β-CaB2H8 (P4_2/m)
functional: HSE06
calculated largest Eg near the Fermi energy: 6.577 eV
calculated electronic gap between occupied and empty levels: 6.577 eV

Ca4IrO6 (R-3c), Ge dopant on an O site, 1 out of 24
functional: HSE06
calculated largest Eg near the Fermi energy: 1.604 eV
calculated electronic gap between occupied and empty levels: 0.907 eV
total magnetization of the cell: 2 μB
largest atomic spin magnetic moment: 0.548 μB

BeZn4Se3Te2 (Imm2), Li substituting for Zn (site 2 of 4), 1 in 12
functional: HSE06
calculated largest Eg near the Fermi energy: 2.009 eV
calculated electronic gap between occupied and empty levels: 0.000 eV

Ca2ZrSnN4 (P2/m), neutral Ca monovacancy (site 1 of 2), 32-atom simulation cell
functional: HISS
calculated largest Eg near the Fermi energy: 1.397 eV
calculated electronic gap between occupied and empty levels: 0.754 eV
total magnetization of the cell: 2 μB
largest atomic spin magnetic moment: 0.446 μB

Tl2PdHg2Cl8 (C2/m), Cd dopant on a Tl site, 1 out of 4
functional: TASK
calculated largest Eg near the Fermi energy: 1.333 eV
calculated electronic gap between occupied and empty levels: 0.000 eV

InGa3Se2S2 (P-3m1), neutral Ga vacancy (next to 1 In and 3 S), 48-atom cell
functional: r2SCAN+D3(BJ)
remark: doubtful
calculated largest Eg near the Fermi energy: 0.497 eV

cobaltite (CoAsS)
functional: r2SCAN
calculated largest Eg near the Fermi energy: 1.109 eV
calculated electronic gap between occupied and empty levels: 1.109 eV
measured: band gap 0.5 eV (cobaltite)

Al4GaB7P12 (P3m1), distant pair
functional: r2SCAN
calculated largest Eg near the Fermi energy: 0.457 eV
calculated electronic gap between occupied and empty levels: 0.457 eV

Na2SO3 (P-3), neutral O monovacancy, 36-atom simulation cell
functional: HSE06
calculated largest Eg near the Fermi energy: 4.201 eV
calculated electronic gap between occupied and empty levels: 4.201 eV

HfSnPt2Se8 (P2/m), Bi dopant on a Hf site, 1 out of 4
functional: HSE06+D3(BJ)
calculated largest Eg near the Fermi energy: 0.349 eV
calculated electronic gap between occupied and empty levels: 0.000 eV

MgHg2SSe2 (Cmc2_1), Bi dopant on a Hg site, 1 out of 12
functional: r2SCAN+D3(BJ)
calculated largest Eg near the Fermi energy: 0.971 eV
calculated electronic gap between occupied and empty levels: 0.000 eV

Mg2SeI2, S substituting for Se in a sheet, 1 in 7
functional: WC
calculated largest Eg near the Fermi energy: 2.721 eV
calculated electronic gap between occupied and empty levels: 2.721 eV

La2Zr2O7 (Fd-3m), Ti dopant on a La site, 1 out of 8
functional: r2SCAN+D3(BJ)
remark: doubtful
calculated largest Eg near the Fermi energy: 3.047 eV

In2S2Se, isolated sheet
functional: r2SCAN
calculated largest Eg near the Fermi energy: 1.067 eV
calculated electronic gap between occupied and empty levels: 1.067 eV

Sb2S2Se (R3m)
functional: optB88-vdW
calculated largest Eg near the Fermi energy: 0.413 eV
calculated electronic gap between occupied and empty levels: 0.413 eV
measured: Sb2S2Se (alloy, Pnma): band gap 1.42 eV (film, optical transmission)

Ga3AlPAs3 (Pmm2)
functional: BLYP
calculated largest Eg near the Fermi energy: 0.994 eV
calculated electronic gap between occupied and empty levels: 0.994 eV

Sr5Se4Te (I4/m)
functional: HSE06
calculated largest Eg near the Fermi energy: 2.921 eV
calculated electronic gap between occupied and empty levels: 2.921 eV

Cs2NaMnH6 (P-3m1), neutral H monovacancy, 30-atom simulation cell
functional: N12-SX
remark: doubtful
calculated largest Eg near the Fermi energy: 1.121 eV

BiSb5Se6Te3 (P1), neutral Se monovacancy (site 4 of 6), 30-atom simulation cell
functional: TASK
calculated largest Eg near the Fermi energy: 0.416 eV
calculated electronic gap between occupied and empty levels: 0.293 eV

HfSnGe2O8 (Cmmm), S dopant on an O site (next to 2 Ge and 1 Hf), 1 out of 32
functional: BEEF-vdW
calculated largest Eg near the Fermi energy: 1.412 eV
calculated electronic gap between occupied and empty levels: 1.412 eV

SrYCuSe3 (P2_1/m)
functional: HSE06
calculated largest Eg near the Fermi energy: 1.550 eV
calculated electronic gap between occupied and empty levels: 1.550 eV

Ga5AlN2P4 (Cm)
functional: r2SCAN
calculated largest Eg near the Fermi energy: 0.670 eV
calculated electronic gap between occupied and empty levels: 0.670 eV

Ga3AlP2As2 (Amm2), Sb dopant on an As site, 1 out of 8
functional: mTASK
calculated largest Eg near the Fermi energy: 2.071 eV
calculated electronic gap between occupied and empty levels: 2.071 eV

Ba4PbSeI2 (P2/m)
functional: PBE0
calculated largest Eg near the Fermi energy: 0.831 eV
calculated electronic gap between occupied and empty levels: 0.831 eV

langasite-type Ba3Ga3Si2NbO14, H dopant on an O site (site 1 of 3), doped with 7.14% hydrogen
functional: PBEsol+SOC
remark: doubtful: the cells may be in different spin or electronic states, so their differences needn't come from the stated change
calculated largest Eg near the Fermi energy: 3.651 eV

SrIn2P2 (R-3m), Sn dopant on an In site, 1 out of 14
functional: r2SCAN+D3(BJ)-ATM
calculated largest Eg near the Fermi energy: 0.587 eV
calculated electronic gap between occupied and empty levels: 0.000 eV

RbLiTeCl6 (P312), neutral Rb interstitial, 27-atom cell
functional: r2SCAN
calculated largest Eg near the Fermi energy: 2.603 eV
calculated electronic gap between occupied and empty levels: 0.000 eV

delafossite AgAlO2 (R-3m), Pb dopant on an Al site, 1 out of 7
functional: HSE06
calculated largest Eg near the Fermi energy: 1.804 eV
calculated electronic gap between occupied and empty levels: 0.000 eV
measured: undoped AgAlO2 (R-3m): optical gap 3.6 eV (powder, diffuse reflectance)

MgB4 (Pnma), Se substituting for B (5-fold site), 1 in 32
functional: HSE06
calculated largest Eg near the Fermi energy: 0.719 eV
calculated electronic gap between occupied and empty levels: 0.000 eV

In7AlSb8 (Amm2)
functional: B3LYP
calculated largest Eg near the Fermi energy: 0.603 eV
calculated electronic gap between occupied and empty levels: 0.603 eV

Cu3PS4 (Pmn21)
functional: HSE12
calculated largest Eg near the Fermi energy: 2.922 eV
calculated electronic gap between occupied and empty levels: 2.922 eV

InAl3P3As (Amm2)
functional: PBEsol
calculated largest Eg near the Fermi energy: 0.829 eV
calculated electronic gap between occupied and empty levels: 0.829 eV